| Crystal | Symmetry | System | measured | Functional | Remark | Result |
|---|---|---|---|---|---|---|
| zinc oxide | P4/mmm | - | ZnO (zincite, P63mc): density 5.675 g/cm³ (298 K, theoretical, from X-ray diffraction) | rev-vdW-DF2 | - | a 2.841 Å; density 4.691 g/cc; nearest-neighbor distance averaged over all atoms 2.009 Å; shortest O–X distance (X in the first shell) 2.009 Å; d$_{max}$ from O to its first coordination shell 2.009 Å |
| HfMo$_2$N$_3$ | P-6m2 | - | - | DFT (PBE) | - | a 2.939 Å; cell length c 17.17 Å; density 10.66 g/cc; nearest-neighbor distance averaged over all atoms 2.214 Å; shortest Mo–X distance (X in the first shell) 2.196 Å; d$_{max}$ from Mo to its first coordination shell 2.207 Å |
| CsCl-type CsAu | Pm-3m | at 8 GPa | CsAu (CsCl type, Pm-3m) at ambient pressure: density 7.065 g/cm³; CsAu (Pm-3m) at ambient pressure: a = 4.263 Å (X-ray diffraction) | DFT (r2SCAN) | - | a 3.902 Å; density 9.223 g/cc; nearest-neighbor distance averaged over all atoms 3.379 Å; shortest Cs–X distance (X in the first shell) 3.379 Å; d$_{max}$ from Cs to its first coordination shell 3.379 Å; volume strain ε$_V$ -24.30 % |
| wurtzite aluminum arsenide | P6$_3$mc | +1.5% biaxial strain in the (0001) plane | unstrained AlAs (F-43m): density 3.7 g/cm³ | DFT (PBEsol) | - | a 4.068 Å; cell length c 6.541 Å; density 3.610 g/cc; nearest-neighbor distance averaged over all atoms 2.472 Å; shortest Al–X distance (X in the first shell) 2.472 Å; d$_{max}$ from Al to its first coordination shell 2.481 Å |
| HfZrVN$_3$ | P3m1 | -1.6% biaxial strain in the (0001) plane | - | DFT (r2SCAN) | doubtful | a 3.105 Å; cell length c 7.623 Å; density 9.465 g/cc; nearest-neighbor distance averaged over all atoms 2.167 Å; shortest Zr–X distance (X in the first shell) 2.231 Å; d$_{max}$ from Zr to its first coordination shell 2.291 Å |
| CdGa2GeN4 | I-4 | +1.5% biaxial strain in the (001) plane | - | DFT (PBEsol) | - | a 4.660 Å; cell length c 9.080 Å; density 6.408 g/cc; nearest-neighbor distance averaged over all atoms 1.951 Å; shortest Ge–X distance (X in the first shell) 1.895 Å; d$_{max}$ from Ge to its first coordination shell 1.895 Å |
| ScYAl$_2$O$_6$ | P-3m1 | - | - | DFT (PBE) | - | a 3.359 Å; cell length c 11.56 Å; density 4.170 g/cc; nearest-neighbor distance averaged over all atoms 1.937 Å; shortest O–X distance (X in the first shell) 1.845 Å; d$_{max}$ from O to its first coordination shell 1.939 Å |
| K$_8$LiAlP$_4$ | C2/m | +1.5% biaxial strain in the (010) plane | - | DFT (PBE) | - | a 18.53 Å; b lattice parameter 5.649 Å; cell length c 10.06 Å; density 1.505 g/cc; nearest-neighbor distance averaged over all atoms 2.859 Å; shortest P–X distance (X in the first shell) 2.205 Å |
| BaCaF$_2$I$_2$ | R3m | - | - | DFT (PBEsol) | - | a 4.238 Å; cell length c 33.41 Å; density 4.497 g/cc; nearest-neighbor distance averaged over all atoms 2.714 Å |
| Co$_2$Ni$_2$GeSi$_3$ | Pm | -1.5% biaxial strain in the (001) plane | - | DFT (PBE) | - | a 5.182 Å; b lattice parameter 3.162 Å; cell length c 5.968 Å; density 6.660 g/cc; nearest-neighbor distance averaged over all atoms 2.287 Å; shortest Ge–X distance (X in the first shell) 2.344 Å |
| dimanganese antimonide | P4/nmm | spins ferromagnetic | Mn2Sb (P4/nmm): density 7 g/cm³; Mn2Sb (tetragonal Cu2Sb-type, P4/nmm): a = 4.078, c = 6.557 Å | DFT (PBEsol) | - | a 3.872 Å; density 8.165 g/cc |
| NaLiTa$_2$O$_6$ | R3 | +1.5% uniaxial strain along [0001] | - | DFT (PBE) | - | a 5.378 Å; cell length c 14.10 Å; density 6.881 g/cc; nearest-neighbor distance averaged over all atoms 1.997 Å; shortest Na–X distance (X in the first shell) 2.324 Å; d$_{max}$ from Na to its first coordination shell 2.568 Å |
| Ge$_5$Si$_3$ | P3m1 | -0.8% uniaxial strain along [1-100] | - | DFT (PBEsol) | - | a 3.922 Å; cell length c 25.90 Å; density 4.285 g/cc; nearest-neighbor distance averaged over all atoms 2.401 Å; shortest Ge–X distance (X in the first shell) 2.394 Å; d$_{max}$ from Ge to its first coordination shell 2.472 Å |
| TaNbC$_2$ | Cm | +1% uniaxial strain along [001] | - | DFT (PBEsol) | - | a 16.32 Å; b lattice parameter 3.138 Å; cell length c 5.496 Å; density 11.21 g/cc; nearest-neighbor distance averaged over all atoms 2.217 Å; shortest C–X distance (X in the first shell) 2.210 Å |
| nitratine (NaNO3) | R-3c | +0.5% uniaxial strain along [11-20] | unstrained NaNO3 (R-3c): a = 5.075, c = 17.07 Å (diffraction), density 2.25 g/cm³ (298 K) | DFT (r2SCAN) | - | a 5.066 Å; cell length c 16.22 Å; density 2.342 g/cc; nearest-neighbor distance averaged over all atoms 1.480 Å; shortest Na–X distance (X in the first shell) 2.366 Å; d$_{max}$ from Na to its first coordination shell 2.370 Å |
| scandium niobate | P-4m2 | at 6 GPa | - | DFT (PBE) | - | a 3.488 Å; cell length c 5.168 Å; density 5.330 g/cc; nearest-neighbor distance averaged over all atoms 2.009 Å; shortest Nb–X distance (X in the first shell) 1.972 Å; d$_{max}$ from Nb to its first coordination shell 1.972 Å |
| Al$_3$As$_2$Sb | P3m1 | +1% biaxial strain in the (0001) plane | - | DFT (r2SCAN) | - | a 4.162 Å; cell length c 20.32 Å; density 3.841 g/cc; nearest-neighbor distance averaged over all atoms 2.511 Å; shortest Sb–X distance (X in the first shell) 2.606 Å; d$_{max}$ from Sb to its first coordination shell 2.674 Å |
| InSbPAs | Pmm2 | -0.75% biaxial strain in the (010) plane | - | DFT (PBEsol) | - | a 3.951 Å; b lattice parameter 5.561 Å; cell length c 4.037 Å; density 6.412 g/cc; nearest-neighbor distance averaged over all atoms 2.715 Å; shortest P–X distance (X in the first shell) 2.731 Å |
| YCo4C4 | P42/nmc | - | - | DFT (PBE) | - | a 4.826 Å; cell length c 7.093 Å |
| ZrTiSn$_2$Te$_8$ | P2/m | +1.6% biaxial strain in the (100) plane | - | PBE+D3(BJ) | - | a 7.217 Å; b lattice parameter 3.921 Å; cell length c 12.70 Å; density 6.458 g/cc; nearest-neighbor distance averaged over all atoms 2.849 Å; shortest Ti–X distance (X in the first shell) 2.745 Å |
| OsFeSb$_3$As | Pm | -1.5% uniaxial strain along [010] | - | DFT (PBEsol) | - | a 5.767 Å; b lattice parameter 3.072 Å; cell length c 6.436 Å; density 9.995 g/cc; nearest-neighbor distance averaged over all atoms 2.474 Å; shortest As–X distance (X in the first shell) 2.377 Å |
| Sb4Se5S | - | sheet, +0.8% uniaxial strain in its plane, at right angles to a shortest lattice vector | - | DFT (PBEsol) | - | a 3.909 Å; b lattice parameter 14.21 Å; nearest-neighbor distance averaged over all atoms 2.608 Å; geometric thickness (center to center of the outermost atoms) 6.813 Å; shortest Se–X distance (X in the first shell) 2.617 Å; d$_{max}$ from Se to its first coordination shell 3.157 Å |
| cubic SRO | Pm-3m | - | SrRuO3 (orthorhombic, Pnma): density 6.484 g/cm³ | DFT (PBEsol) | - | a 3.907 Å; density 6.590 g/cc; nearest-neighbor distance averaged over all atoms 2.115 Å |
| BiMn$_2$SbO$_6$ | R3 | no spin | - | DFT (PBEsol) | - | a 5.408 Å; cell length c 12.95 Å; density 8.148 g/cc; nearest-neighbor distance averaged over all atoms 1.989 Å |
| Ba2SnTiO6 | Amm2 | +0.5% uniaxial strain along [001] | - | DFT (PBEsol) | - | a 8.024 Å; b lattice parameter 5.766 Å; cell length c 5.821 Å; density 6.624 g/cc; nearest-neighbor distance averaged over all atoms 2.118 Å; shortest Sn–X distance (X in the first shell) 2.044 Å |
| ScGa$_2$AlN$_4$ | P-42m | at 16 GPa | - | DFT (PBEsol) | - | a 4.470 Å; cell length c 4.386 Å; density 5.066 g/cc; nearest-neighbor distance averaged over all atoms 1.892 Å; shortest Ga–X distance (X in the first shell) 1.916 Å; d$_{max}$ from Ga to its first coordination shell 1.916 Å |
| GeSi$_5$N$_8$ | Pm | -1.5% biaxial strain in the (001) plane | - | DFT (PBE) | - | a 7.602 Å; b lattice parameter 2.911 Å; cell length c 7.777 Å; density 3.593 g/cc; nearest-neighbor distance averaged over all atoms 1.740 Å; shortest Si–X distance (X in the first shell) 1.724 Å |
| SrNbO$_3$ | Pm-3m | at 20 GPa | SrNbO3 (cubic perovskite, Pm-3m) at ambient pressure: a = 4.023 Å | DFT (r2SCAN) | - | a 3.922 Å; density 6.289 g/cc; nearest-neighbor distance averaged over all atoms 2.124 Å; average Nb-site bond length (6 nearest neighbors) 1.961 Å |
| Ti$_2$GaAl | P4/mmm | +4.5% uniaxial strain along [110] | - | DFT (PBE) | - | a 2.869 Å; cell length c 7.913 Å; density 4.912 g/cc; nearest-neighbor distance averaged over all atoms 2.780 Å; shortest Ti–X distance (X in the first shell) 2.768 Å; d$_{max}$ from Ti to its first coordination shell 2.899 Å |
| NbSiC2 | P3m1 | - | - | DFT (PBE) | - | a 3.212 Å; cell length c 16.58 Å; density 4.878 g/cc; nearest-neighbor distance averaged over all atoms 1.969 Å; shortest C–X distance (X in the first shell) 1.904 Å; d$_{max}$ from C to its first coordination shell 2.157 Å |
| CdPb$_2$ZnO$_4$ | P4mm | at 3 GPa | - | rev-vdW-DF2 | - | a 4.042 Å; cell length c 15.42 Å; density 8.650 g/cc; nearest-neighbor distance averaged over all atoms 2.205 Å; average Pb-site bond length (4 nearest neighbors) 2.343 Å |
| YFe$_4$Si | P6/mmm | - | - | DFT (PBE) | - | a 5.105 Å; cell length c 7.676 Å |